First-principles data

Task: estimate the DFT-r2SCAN result for intermetallic Ni<sub>2</sub>Cu<sub>5</sub>Sn<sub>6</sub>Bi<sub>2</sub> in P-3m1, No. 164.
Answer: net spin moment 0.00 μB per atom

Q: What does DFT-HSE06 give for Cs<sub>3</sub>LuH<sub>6</sub> (cesium lutetium hydride) in C2/m, No. 12?
A: The net spin moment is 0.00 μB per atom.

Task: estimate the DFT-r2SCAN result for Zr<sub>3</sub>SnO<sub>8</sub> (zirconium tin oxide) in P-4m2, No. 115.
Answer: net spin moment 0.00 μB per atom

Q: What does r²SCAN+rVV10 give for Ni5SbTe2 in I4/mmm?
A: The net spin moment is 0.00 μB per atom.

Task: estimate the DFT-PBEsol result for intermetallic ScAl in Pm-3m, No. 221.
Answer: net spin moment 0.03 μB per atom

Q: What does DFT-r2SCAN give for Cu<sub>3</sub>AsTe<sub>4</sub> in Pmn2<sub>1</sub>, No. 31?
A: The net spin moment is 0.00 μB per atom.

Q: What does r²SCAN+rVV10 give for MgScInS<sub>4</sub> (magnesium scandium indium sulfide) in P4<sub>1</sub>22, No. 91?
A: The net spin moment is 0.00 μB per atom.

Q: What does DFT-r2SCAN give for Pt<sub>8</sub>PTe<sub>7</sub> in P-4m2, No. 115?
A: The net spin moment is 0.00 μB per atom.

Q: What does DFT-r2SCAN give for LiCuMg<sub>11</sub>Zn<sub>15</sub>Te<sub>27</sub> in R3m, No. 160?
A: The net spin moment is 0.00 μB per atom.

Q: What does vdW-DF-cx give for VW<sub>4</sub>MnZn<sub>6</sub>Al<sub>12</sub> in Pm, No. 6?
A: The net spin moment is 0.00 μB per atom.

Q: What does r²SCAN+rVV10 give for Ta<sub>2</sub>VSe<sub>2</sub>S<sub>4</sub> in Cm, No. 8?
A: The net spin moment is 0.00 μB per atom.

Task: estimate the DFT-r2SCAN result for intermetallic Ba<sub>2</sub>Mg<sub>4</sub>Pt<sub>2</sub>Cu<sub>7</sub> in R-3m, No. 166.
Answer: net spin moment 0.00 μB per atom

Task: estimate the DFT-r2SCAN result for Li<sub>2</sub>BaGeS<sub>4</sub> in I-42m, No. 121.
Answer: net spin moment 0.00 μB per atom

Q: What does r²SCAN+rVV10 give for Zr<sub>2</sub>Te (zirconium telluride) in P4/nmm, No. 129?
A: The net spin moment is 0.00 μB per atom.

Task: estimate the DFT-r2SCAN result for CdZn<sub>3</sub>As<sub>4</sub>O<sub>14</sub> in P2<sub>1</sub>, No. 4.
Answer: net spin moment 0.00 μB per atom

Q: What does r²SCAN+U give for Rb<sub>12</sub>HgU<sub>5</sub>Br<sub>36</sub> (rubidium mercury uranium bromide) in P-1, No. 2 (remark: the magnetic order is undecided)?
A: The net spin moment is 0.15 μB per atom.

Task: estimate the r²SCAN+rVV10 result for LiBeSb (lithium beryllium antimonide) in F-43m, No. 216.
Answer: net spin moment 0.00 μB per atom

Q: What does DFT-r2SCAN give for Li<sub>3</sub>Ti<sub>3</sub>Mo<sub>4</sub>Si<sub>4</sub>N<sub>16</sub> in P-3m1, No. 164?
A: The net spin moment is 0.00 μB per atom.

Q: What does r²SCAN+rVV10 give for MnPd<sub>15</sub>Se<sub>32</sub> (manganese palladium selenide) in P1, No. 1 (remark: the magnetic order is undecided)?
A: The net spin moment is 0.00 μB per atom.

Task: estimate the r²SCAN+rVV10 result for Zn<sub>2</sub>In<sub>3</sub>Sn<sub>2</sub>N<sub>7</sub> (zinc indium tin nitride) in P3, No. 143.
Answer: net spin moment 0.00 μB per atom

Q: What does r²SCAN+rVV10 give for NaLa2CoZnB in P4/nmm?
A: The net spin moment is 0.02 μB per atom.

Task: estimate the DFT-r2SCAN result for ScGaO<sub>3</sub> (scandium gallium oxide) in Pnma, No. 62.
Answer: net spin moment 0.00 μB per atom

Q: What does revTPSS give for KMo<sub>5</sub>Se<sub>2</sub>S<sub>8</sub> in P-1, No. 2?
A: The net spin moment is 0.00 μB per atom.

Task: estimate the DFT-r2SCAN result for Ni<sub>3</sub>IrO<sub>6</sub> (nickel iridium oxide) in R3, No. 146.
Answer: net spin moment 0.30 μB per atom

Task: estimate the r²SCAN+rVV10 result for Mg in Fd-3m.
Answer: net spin moment 0.00 μB per atom

Q: What does DFT-r2SCAN give for Zr<sub>3</sub>TlC<sub>2</sub>S<sub>2</sub> in R-3m, No. 166?
A: The net spin moment is 0.00 μB per atom.

Q: What does DFT-r2SCAN give for BiAlO<sub>3</sub> (bismuth aluminum oxide) in I4/m, No. 87?
A: The net spin moment is 0.00 μB per atom.

Q: What does DFT-r2SCAN give for intermetallic VFeSn in F-43m, No. 216?
A: The net spin moment is 0.25 μB per atom.

Q: What does DFT-HSE06 give for Lu<sub>3</sub>V<sub>7</sub>WSiO<sub>24</sub> in P1, No. 1 (remark: the magnetic order is undecided)?
A: The net spin moment is 0.17 μB per atom.

Q: What does DFT-r2SCAN give for ScTaCN in P4/nmm, No. 129?
A: The net spin moment is 0.00 μB per atom.

In the lab, Ni0.5Pt0.5 (alloy, Fm-3m) shows a saturation moment per atom of 0.22 μB (average moment per atom).
Q: What does DFT-r2SCAN give for NiPt in P4/mmm (remark: the magnetic order is undecided)?
A: The net spin moment is 0.62 μB per atom.

Task: estimate the DFT-r2SCAN result for LuTa3Re3Os in R-3m.
Answer: net spin moment 0.00 μB per atom